Q: What does HSE06 give for MgP4 (P21/c) (at 7.5 GPa)?
A: The calculated band gap is 0.9 eV.

Q: What does LDA (VWN) give for LaAgMgAl4 (#123) (at the lattice parameters of LaAgMgIn4)?
A: The calculated band gap is 0.0 eV.

Task: estimate the BEEF-vdW result for SrCaAu2Sn2 (P-3m1).
Answer: calculated band gap 0.0 eV

Task: estimate the PBEsol result for HfWS2Te2 (#187).
Answer: calculated band gap 0.0 eV

Q: What does OFR2 give for Lu2AsBi (#166) (+2.4% (0001) biaxial strain, out-of-plane dimension fixed)?
A: The calculated band gap is 0.0 eV.

Q: What does v2-sregTM give for B4P3N (#44) (+3% (010) biaxial strain, out-of-plane dimension fixed)?
A: The calculated band gap is 0.5 eV.

Task: estimate the HSE06 result for rutile SnO2 (P42/mnm).
Answer: calculated band gap 2.9 eV
Experiment gives it a band gap of 3.6 eV (bulk).

Q: What does HSE06 give for MgBeSe2 (#8)?
A: The calculated band gap is 3.7 eV.

Q: What does HSE06 give for Sr6Te4SSe (C2/m)?
A: The calculated band gap is 2.5 eV.

Task: estimate the HSE06 result for MnCoNiTl (F-43m) (on the lattice of MnCoNiSn).
Answer: calculated band gap 0.0 eV

Q: What does DD-RSH-CAM give for MgZn5S3Se3 (#156)?
A: The calculated band gap is 3.4 eV.

Q: What does HSE06 give for aluminum phosphide (#136)?
A: The calculated band gap is 2.5 eV.
Measurements on AlP (phase not stated) find a band gap of 2.45 eV (approximate).

Q: What does LDA give for AuCu2Sn (#119)?
A: The calculated band gap is 0.0 eV.

Q: What does HSE06 give for magnesium telluride (#216) (uniaxially strained by +2.4% along [110])?
A: The calculated band gap is 3.2 eV.
In the lab, unstrained MgTe (F-43m) shows a band gap of 3.5 eV (quoted in the Experimental column of Table 1).

Task: estimate the HSE06 result for Zn4SSe2Te (#25).
Answer: calculated band gap 2.1 eV

Q: What does r2SCAN+rVV10+SOC give for BaCa3Si8 (R32)?
A: The calculated band gap is 0.0 eV.

Q: What does TASK give for Zr2N2O (#139)?
A: The calculated band gap is 2.5 eV.

Task: estimate the evGW0@r2SCAN result for Na2CdOTe (#123).
Answer: calculated band gap 0.5 eV

Q: What does SCAN+rVV10 give for CdZn3SSe3 (#156)?
A: The calculated band gap is 1.3 eV.

Q: What does r2SCANh give for AgNCO (#11) (-4.5% [100] uniaxial strain, lateral dimensions fixed)?
A: The calculated band gap is 4.2 eV.

Q: What does HSE06 give for Ca2AuGa3 (#8) (-2.4% [001] uniaxial strain, lateral dimensions fixed)?
A: The calculated band gap is 0.0 eV.

Task: estimate the HSE06 result for Mn6InGaC2 (#225).
Answer: calculated band gap 0.0 eV

Q: What does LDA+SOC give for AlInGa2As3Sb (#38) (biaxial ε_∥ = +4.5%, (001) plane)?
A: The calculated band gap is 0.0 eV.

Task: estimate the HSE12s result for Ta2W2CN3 (#25).
Answer: calculated band gap 0.0 eV